DFT-LDA predicts that orthorhombic PtSi(0 1 0) surface (5.4 Å thick layer) (remark: doubtful: it includes the strain energy of another functional's geometry) has a surface energy of 1.7 J m⁻². r²SCAN predicts that a neutral O interstitial defect in NbZrCN (P4/mmm) (32-atom supercell, elemental reference states) has an E_form of 0.7 eV. r2SCAN+rVV10 gives a neutral S vacancy (next to 3 Cd and 1 Zn) in ordered Cd0.4Hg0.2Zn0.4S (R3m) (30-atom supercell, elemental reference states) (remark: doubtful: it includes the strain energy of another functional's geometry) an E_form of 3.0 eV. PBE0@PBE gives ordered Mg0.5Zn0.5O (P3m1) a calculated energy band gap of 4.2 eV. Experimentally, Mg0.5Zn0.5O (alloy) has a band gap of 4.5 eV (film, metastable solid solution). EAM (force field) gives AgMg (R-3m) (remark: doubtful: it relaxed to a cell whose proportions differ from the given one's by over 8%) an atomic volume of 19 Å3/atom. As measured, AgMg (Pm-3m) has a volume of 18.16 Å³/atom (diffraction). r²SCAN gives layered α-AlLiO2(11-20) surface (8.5 Å thick layer) a calculated energy band gap of 4.2 eV. SCAN gives a Bi substitutional on S in shandite Sn2Rh3S2 (site fraction 1/8) (remark: doubtful) a DOS within ~0.4 eV of EF of 0.420 states/eV per atom. GGA-PBEsol predicts that a (110) thin film of RuHf (slab thickness of about 9 Å) has an electron work function of 4.1 eV. DFT-LDA predicts that a neutral Al vacancy in Nb2CAl MAX phase (P63/mmc) (32 atoms/cell) has a DOS within ~0.4 eV of EF of 0.469 states/eV per atom. MACE-MPA-0 (machine-learned potential) gives a neutral Al-on-Mn antisite in Cu2Sb-type AlMnGe (P4/nmm) (24-atom supercell, elemental reference states) an E_form of 0.8 eV. MACE-MPA-0 (machine-learned potential) predicts that Ti2CuAl (Cmmm) has a bulk modulus B of 116 GPa. GGA-PBEsol gives a Co substitutional on Si (next to 1 Si and 3 Sn) in ordered Si0.5Sn0.5 (P3m1) (site fraction 1/12) a ΔE_sub of 1.1 eV. DFT-LDA gives Y3C2Br (P-3m1) an elastic stiffness constant C44 of 48.22 GPa, a Poisson's ratio (Voigt–Reuss–Hill average) of 0.242, a longitudinal sound speed in the polycrystalline material of 5.592 km s⁻¹, a transverse acoustic velocity vT in polycrystalline form of 3.261 km s⁻¹ and a θD from elastic constants of 408.4 K. vdW-DF-cx predicts that ordered RuGe0.5Si0.5 (P21) (remark: doubtful: the gap is so narrow that the bands may be crossed or inverted) has a calculated minimum direct band gap of 0.281 eV. Experiment gives RuGe0.5Si0.5 (alloy, P213) a band gap of 0.2 eV (electrical transport). revTPSS gives InAlSTe (C2) an atomic volume of 27 Å3/atom. PW91 predicts that SnCu2Au(1 0 0) surface (Ama2) (4.4 Å thick layer) has a DOS within ~0.2 eV of EF of 0.443 states/eV per atom.